Simulation summary

[PBEsol] Sc₂AlN (#194): ΔHf = -1.2 eV atom⁻¹
[PET-OMat-S (machine-learned potential)] Pb₃Hg₅S₆Se₂ (#156): average volume per atom = 31 Å^3/atom
[r²SCAN] InGa₅NPBi₄ (#25), in the InGa₅NPSb₄ lattice (remark: without LO-TO splitting): highest phonon wavenumber at q = 0 (without LO–TO splitting) = 605 1/cm
[PBEsol] ordered Cd₀.₂₅Hg₀.₇₅S (#215) (remark: without LO-TO splitting): highest phonon wavenumber at q = 0 (without LO–TO splitting) = 278 1/cm
[LDA] Rb₂O (#164) (remark: doubtful: it includes the strain energy of another functional's geometry): relative energy E_rel (reference: Fm3̄m structure) = 55.57 meV atom⁻¹
[PBEsol] BeZnS2 (I-42d): ΔHf = -1.0 eV atom⁻¹
[HSE06] Mg₂Cu₆B (#225) (remark: without LO-TO splitting): highest phonon wavenumber at q = 0 (without LO–TO splitting) = 553 1/cm
[BEEF-vdW] HfZr₂Ti₃Nb₃Ga₃ (#35): DOS within ~0.4 eV of EF = 1.109 states/eV per atom, formation energy referenced to the P4mm phases of HfTiNbGa and ZrTiNbGa = 0.336 meV atom⁻¹
[WC] Hf₄GeC₃ (#221) (remark: doubtful: it includes the strain energy of another functional's geometry): formation energy referenced to the Fm3̄m phases of HfC and HfGe = 393.6 meV atom⁻¹
[r2SCAN+D4] cubic LaH₂, biaxial ε∥ = +2%, (110) plane: average volume per atom = 15 Å^3/atom [lab value: unstrained LaH2 (Fm-3m): volume = 15.09 Å³/atom (diffraction)]
[PBEsol] Hf₂ZrRh (#123), -1.6% axial strain in the [110] direction: min. optical phonon freq. at Γ (imag. as negative) = 81.06 1/cm
[BEEF-vdW] TiCoSi (#129), at 15 GPa (remark: without LO-TO splitting): highest phonon wavenumber at q = 0 (without LO–TO splitting) = 464 1/cm
[r²SCAN] ordered In₀.₅Al₀.₅P (#160), biaxial ε∥ = +3%, (112̄0) plane: static εr = 11
[r2SCAN+D3(BJ)] PNO₂Br₆ (#12): computed band gap = 0.6 eV
[HSE06+D3(BJ)] Ge₃Ga₃Sb₃SeS₂ (#157), -2% axial strain in the [112̄0] direction: average volume per atom = 25 Å^3/atom
[HLE16] Fr2AgInCl6 (Fm-3m) (remark: doubtful): hole effective mass (harmonic mean over directions) = 0.942 m_e